First-principles data

monoclinic CaPb<sub>2</sub>Br<sub>6</sub> (C2/m) was studied in LDA, where its hole mass (harmonic mean over directions) equals 1.427 m_e, its shear modulus (Hill average) equals 9.83 GPa, its Young's modulus (Hill average) equals 25.88 GPa and its Poisson's ratio (Hill average) equals 0.317.

A Ti<sub>Zr</sub> center (site 4 of 4) in trigonal Zr<sub>5</sub>Te<sub>6</sub> (P-3m1) (1 in every 15 substituted) was studied in r2SCAN+D3(BJ)-ATM, where its density of states within about 0.4 eV of the Fermi level equals 0.564 states/eV per atom.

A Cd<sub>Al</sub> center (4-fold site) in hexagonal Ba<sub>5</sub>InAl<sub>5</sub> (P-6m2) (1 in every 15 substituted) was studied in r2SCAN (remark: doubtful: the cells may differ in a second way, such as a distortion that only some of them made, so their differences needn't come from the stated change), where its lattice constant a equals 6.163 Å, its lattice constant c equals 11.23 Å, its mean distance from the doped site to its 4 nearest neighbours equals 2.764 Å and its change in volume per atom equals 1.577 %.

trigonal MoZnInF<sub>6</sub> (P312) was studied in DD-RSH-CAM, where its calculated widest gap near the Fermi level equals 5.983 eV, its calculated gap between filled and empty levels equals 5.983 eV and its largest spin moment on one atom equals 2.058 μB.

ZrO2 (Pca21) was studied in HSE06, where its lattice constant a equals 5.268 Å, its lattice constant b equals 5.058 Å, its lattice constant c equals 5.083 Å, its density equals 6.043 g/cm³, its mean distance to the nearest neighbour equals 2.063 Å and its shortest distance between two atoms equals 2.034 Å. In experiments on it, a = 5.26, b = 5.068, c = 5.077 Å (diffraction, on the paper's own axes). In experiments on ZrO2 (phase not stated), the density is 6 g/cm³ (ceramic).

Within HSE06, a neutral Se-on-S antisite (site 2 of 2) in a sheet of Pt3TeS4Se (36-atom cell) is found to have a height between the outermost atoms of 2.735 Å, a mean outward shift of the defect site's first shell of neighbours of 0.012 Å and a largest shift of a host atom of 0.040 Å.

Within HSEsol, hexagonal Nb<sub>4</sub>ZnC<sub>2</sub>P (P-6m2) is found to have a density of states within about 0.4 eV of the Fermi level of 0.253 states/eV per atom.

Within HSE06, a N<sub>O</sub> center in rhombohedral CdPbO<sub>3</sub> (R-3) (1 in every 18 substituted) is found to have a calculated widest gap near the Fermi level of 0.790 eV, a calculated gap between filled and empty levels of 0.790 eV, a net spin moment of the cell of 1 μB and a largest spin moment on one atom of 0.807 μB.

A Cd<sub>Ag</sub> center in cubic Zr<sub>3</sub>Ag (Pm-3n) (1 in every 8 substituted) was studied in AM05 (remark: doubtful: it includes the strain energy of another functional's geometry), where its substitution energy equals -0.27 eV.

Within MACE-MPA-0 (machine-learned potential), a neutral Cl vacancy (next to 2 Mg and 1 Mn) in MgMn2Cl6 (C2/m) (36-atom cell, from the pure elements) (remark: not the ground state; doubtful: it includes the strain energy of another functional's geometry) is found to have a formation energy of 3.11 eV.

A v<sub>N</sub><sup>0</sup> center (next to 1 In, 4 Sc and 1 Y) in monoclinic YSc<sub>2</sub>InN<sub>4</sub> (C2/m) (pure-element reservoirs, 32-atom supercell) was studied in optPBE-vdW (remark: doubtful: it includes the strain energy of another functional's geometry), where its formation energy equals 3.05 eV.

hexagonal Zr<sub>3</sub>Ir<sub>2</sub>PdAl<sub>3</sub> (P-62m) was studied in LDA, where its volume equals 16.7 Å³/atom.

The (11-20) face of rhombohedral KGdS<sub>2</sub> (R-3m) (8.1 Å thin film) was studied in HSE06, where its calculated band gap equals 3.21 eV. In experiments on KGdS2 (R-3m), the band gap is 3.76 eV (doped, band edge in photoluminescence excitation).

ScAuZnAl (F-43m) was studied in PBEsol, where its density of states within about 0.2 eV of the Fermi level equals 0.295 states/eV per atom, its mean Fermi velocity equals 8.070 10⁵ m/s, its shear modulus (Hill average) equals 35.28 GPa, its Young's modulus (Hill average) equals 95.86 GPa, its elastic constant C11 equals 134.8 GPa and its elastic constant C12 equals 102.2 GPa.

A free-standing 2D crystal of monoclinic Pt<sub>3</sub>SSe<sub>2</sub>Te<sub>3</sub> (Cm) (layer count 1) was studied in r2SCAN+rVV10 (remark: doubtful), where its electron affinity equals 4.98 eV.

A Na<sub>Ag</sub> center in chalcopyrite silver selenogallate (1 in every 10 substituted) was studied in r2SCAN, where its lattice constant a equals 6.055 Å, its lattice constant c equals 10.94 Å, its mean distance from the doped site to its 4 nearest neighbours equals 2.771 Å and its change in volume per atom equals 0.772 %.